Computed values

gamma-Ba4Ta2O9 (#176), -2.4% (0001) biaxial strain by PBEsol -> lattice parameter a 5.902 Å, cell length c 16.86 Å, theoretical density 6.891 g/cc, average nearest-neighbour interatomic distance 2.137 Å, minimum distance from Ba to its nearest neighbors 2.596 Å, maximum first-shell Ba–neighbour separation r_max 3.195 Å; vs measured: unstrained Ba4Ta2O9 (P63/m): a = 6.189, c = 16.128 Å (diffraction)
CdSnSb2 (#156), ε = +3% along [0001], all other strain components zero by PBE+rVV10L -> D(E) averaged from about 0.2 eV below to about 0.2 eV above EF 0.312 states/eV per atom, strain energy 5.671 meV per atom, σ (uniaxial, tension positive) 1.763 GPa